First-principles data

Crystal	Space group	Case	Method	Remark	Result	measured
Se4 Sn1 Ti1	-	antimony replacing tin (Sb_Sn) in a sheet, 25% Sb doping	RPBE	-	work function φ 5.50 eV	-
Ag1 In1 Li2(110)	F-43m, #216	6.9 Å thick film	r2SCAN	doubtful: it includes the strain energy of another functional's geometry	surface energy 0.82 J/m²	-
Se8 Ta1 W3	Pmm2, #25	-	GFN1-xTB (tight binding)	-	electronic density of states near the Fermi level (within about 0.4 eV) 0.288 states/eV per atom	-
Li1 O2 Sc1(001)	P4_12_12, #92	4.9 Å thick film	r2SCAN	-	computed Eg^dir 3.699 eV	-
SnF4	I4/mmm	-	PBE0	-	computed band gap 6.03 eV	-
Na3 O3 Sb1	I-43m, #217	neutral lithium interstitial (Li_i), 28-atom supercell, elemental reference states	MACE-MPA-0 (machine-learned potential)	-	defect formation energy -0.17 eV	-
Ag2In3	P-3m1	neutral In interstitial, 30-atom cell	PBE	doubtful: the cells may differ in a second way, such as a distortion that only some of them made, so their differences needn't come from the stated change	electronic density of states near the Fermi level (within about 0.4 eV) 0.334 states/eV per atom	-
Ge1 Si5	P-1, #2	neutral vacancy on the silicon sublattice (V_Si) (site 5 of 5), 24-site supercell, μ_Si at the Si-rich limit	r2SCAN	doubtful: it includes the strain energy of another functional's geometry	defect formation energy 3.29 eV	-
In2Ga2AsP3	Pm	-	PBE	-	V/N 24.2 Å³ per atom	-
β-GaS	P6_3/mmc, #194	two-dimensional crystal, 2-layer slab	HSE06@PBE	-	CBM depth below vacuum 3.67 eV	-
Mg2SeS	Cm	-	PBE	doubtful: it includes the strain energy of another functional's geometry	energy of mixing ΔE_mix (reference states: MgSe and MgS, both in space group P63mc) 3.809 meV per atom	-
L12 Ag3Au(111)	Pm-3m, #221	9.4 Å thick film	PBEsol	doubtful	electronic density of states near the Fermi level (within about 0.2 eV) 0.197 states/eV per atom	-
rock-salt ScN	-	-	LDA	doubtful: it includes the strain energy of another functional's geometry	ΔHf -2.39 eV/atom	formation enthalpy = -1.474 eV/atom (single crystal, 298 K)
B1 GeC(001)	-	15.2 Å thick film	r2SCAN+D3(BJ)	-	computed band gap 0.00 eV	-
hydrophilite (CaCl2)	-	(001) face, 4.1 Å thick film	r2SCAN	-	average nearest-neighbor distance ⟨dNN⟩ 2.626 Å; distance between the top and bottom atomic planes of the slab 2.706 Å; shortest nearest-neighbor distance 2.626 Å	-
B20 CoSi	P213	Zn substituting for Co, 1 in 16	revPBE	doubtful: it includes the strain energy of another functional's geometry	substitution energy 2.28 eV	-
Ni1 P1 S3	C2/m, #12	two-dimensional crystal, 2-layer slab	r2SCAN	not the ground state	valence band maximum below the vacuum level 5.62 eV	Ni1 P1 S3 (C2/m): ionisation energy = 6.2 eV (UV photoelectron spectroscopy)
Ca1 Hf1 N1 P1(11-20)	R3m, #160	3.5 Å thick film	PBE	-	average nearest-neighbor distance ⟨dNN⟩ 2.235 Å; distance between the top and bottom atomic planes of the slab 2.579 Å; shortest nearest-neighbor distance 1.998 Å	-
ordered VSe0.5S0.5	Pmmn, #59	-	PBEsol	-	unit-cell edge length a 3.216 Å; lattice parameter b 6.145 Å; c-axis lattice parameter 5.734 Å; density 6.240 g/cm3; average nearest-neighbor distance ⟨dNN⟩ 2.353 Å; shortest nearest-neighbor distance 2.290 Å	-
Ag	-	(001) film, about 8 Å thick, with Pt for the outermost Ag	WC	doubtful	electronic density of states near the Fermi level (within about 0.2 eV) 0.894 states/eV per atom	-
Co1 Ni1 Pd2(110)	Pmm2, #25	8.5 Å thick film	WC	doubtful: it includes the strain energy of another functional's geometry	surface energy 2.00 J/m²	-
Ag1 Au1	P-6m2, #187	-	PBEsol+D3(BJ)	-	electronic density of states near the Fermi level (within about 0.2 eV) 0.296 states/eV per atom; mean Fermi velocity ⟨vF⟩ 12.66 10⁵ m/s	-
O5 Ti1 W1(100)	Pmn2_1, #31	5.7 Å thick film	vdW-DF-C09	-	CBM depth below vacuum 5.14 eV	-
Bi4 Ge1 Se8 Sn1	-	lead replacing bismuth (Pb_Bi) (site 3 of 4) in a sheet, 12.5% Pb doping	r2SCAN	doubtful	work function φ 5.71 eV	-
Nb1 Te4 W1	Cm, #8	-	r2SCAN+rVV10	-	electronic density of states near the Fermi level (within about 0.2 eV) 0.453 states/eV per atom	-
MgCr2O4	Fd-3m	-	r2SCAN	not the ground state	maximum site-projected spin moment 2.896 μ_B	ordered moment = 2.63 μB (for Cr, 4.2 K)
Ba1 Pt1 Sb1(11-20)	P-6m2, #187	11.5 Å thick film	r2SCAN	-	electronic density of states near the Fermi level (within about 0.2 eV) 0.630 states/eV per atom	-
Al1 As1 Ga2 P2	P3m1, #156	neutral arsenic-on-gallium antisite defect (As_Ga) (next to 3 As and 1 P), 24-atom supercell, elemental reference states	PBEsol+D3	doubtful: it includes the strain energy of another functional's geometry	defect formation energy 1.94 eV	-
InGa3Se4	P3m1	-	HSE06@PBE	-	computed largest eigenvalue gap in the neighborhood of the Fermi level 1.303 eV; computed electronic gap between occupied and empty levels 1.303 eV	-
As2 Ga5 P2 Sb1(010)	Cm, #8	8.0 Å thick film	PBE0@PBE	-	valence band maximum below the vacuum level 5.73 eV	-
LaIn6	P4/nbm	-	PBEsol	-	electronic density of states near the Fermi level (within about 0.4 eV) 0.275 states/eV per atom	-
O4 Ti1 V1(100)	I-4m2, #119	7.5 Å thick film	PBE	-	average nearest-neighbor distance ⟨dNN⟩ 1.836 Å; distance between the top and bottom atomic planes of the slab 6.115 Å; shortest nearest-neighbor distance 1.739 Å	-